Computed values

Compound	Symmetry	Theory	Remark	Result	experimental value
cubic HfCo₄Pt	F4̄3m, #216	HSE06	-	computed band gap 0.00 eV	-
orthorhombic La₂CuAsS₅	Ima2, #46	r²SCAN	doubtful	m_e* 0.72 m0	-
orthorhombic Fe₅Ir	Cmmm, #65	GGA-PBEsol	without LO-TO splitting	highest-frequency Γ mode without LO–TO splitting 312 cm^-1	-
Li2O	Fm-3m	GGA-PBEsol	-	cell volume per atom 8.0 Å³/atom	volume 8.18 Å³/atom (diffraction)